Task: estimate the GGA-PBE result for GeBi2Ga2S7 [P-3m1] (remark: doubtful: it includes the strain energy of another functional's geometry).
Answer: E_f -0.34 eV per atom

Q: What does PBE+D3 give for ordered Cd0.625Hg0.375Te [#8]?
A: The E_f is -0.27 eV per atom.

Q: What does GGA-PBEsol give for HfZr2GeO8 [#8]?
A: The E_f is -3.06 eV per atom.

Task: estimate the SevenNet-0+D3(BJ) (machine-learned potential) result for YScAlN3 [I4mm].
Answer: E_f -1.58 eV per atom

Q: What does DFT-LDA give for a 2D sheet of ordered MoSe1.5Te0.5 (remark: doubtful: it includes the strain energy of another functional's geometry)?
A: The E_f is -0.55 eV per atom.

Q: What does r²SCAN give for Ni5AuSn2 [Amm2] (remark: doubtful: it includes the strain energy of another functional's geometry)?
A: The E_f is -0.07 eV per atom.

Q: What does GGA-PBE give for CaSc2NbO6 [#155]?
A: The E_f is -2.92 eV per atom.

Q: What does RPBE give for MgZnW2O8 [#3] (remark: doubtful: it includes the strain energy of another functional's geometry)?
A: The E_f is -2.04 eV per atom.

Q: What does GGA-PBE give for Ti2MoPtSi4 [#6] (remark: doubtful: it includes the strain energy of another functional's geometry)?
A: The E_f is -0.45 eV per atom.

In the lab, CdS (P63mc) shows a formation enthalpy of -150 kJ/mol (298 K, thermochemical tables).
Task: estimate the SevenNet-0+D3(BJ) (machine-learned potential) result for rock-salt CdS [Fm-3m].
Answer: E_f -0.64 eV per atom

Task: estimate the WC result for a 2D sheet of SnGeSeTe (remark: doubtful: it includes the strain energy of another functional's geometry).
Answer: E_f -0.17 eV per atom

Task: estimate the PET-MAD-S 1.6 (machine-learned potential) result for Cs2NaI3 [#164].
Answer: E_f -1.77 eV per atom

Task: estimate the GGA-PBEsol result for Ta2NbN3 [Amm2].
Answer: E_f -1.33 eV per atom

Q: What does DFT-LDA give for SrCaPb2O6 [P4/mmm]?
A: The E_f is -1.88 eV per atom.

Task: estimate the SevenNet-0+D3(BJ) (machine-learned potential) result for monoclinic Ba2BiTaO6.
Answer: E_f -2.67 eV per atom

Task: estimate the PBE+D3(BJ) result for TiWS3Se [#156].
Answer: E_f -1.02 eV per atom

Task: estimate the PET-OMAD-S (machine-learned potential) result for Pb4SnSe5 [#139].
Answer: E_f -0.51 eV per atom

Q: What does MACE-MPA-0 (machine-learned potential) give for HfCrN2 [#164]?
A: The E_f is -0.86 eV per atom.

Q: What does GGA-PBE give for NdFe12C6 [#166]?
A: The E_f is 0.01 eV per atom.

Q: What does SevenNet-l3i5 (machine-learned potential) give for Ga4Al2P3As3 [#156]?
A: The E_f is -0.43 eV per atom.

Q: What does GGA-PBE give for TaNb2Si6 [#21]?
A: The E_f is -0.53 eV per atom.

Task: estimate the PET-MAD-S 1.6 (machine-learned potential) result for Pb5C2Ge2Sn [#160].
Answer: E_f 0.87 eV per atom

Q: What does GGA-PBE give for ZrMn6Sn4Ge2 [#191]?
A: The E_f is -0.12 eV per atom.

Q: What does GGA-PBEsol give for Mn2BiAs [#187]?
A: The E_f is 0.10 eV per atom.